Computed values

r2SCAN gives CsCl-type LiHg a formation energy of -0.4 eV per atom. When it is measured, the formation enthalpy is -87 kJ/mol (291 K, thermochemical data quoted from Bichowsky and Rossini).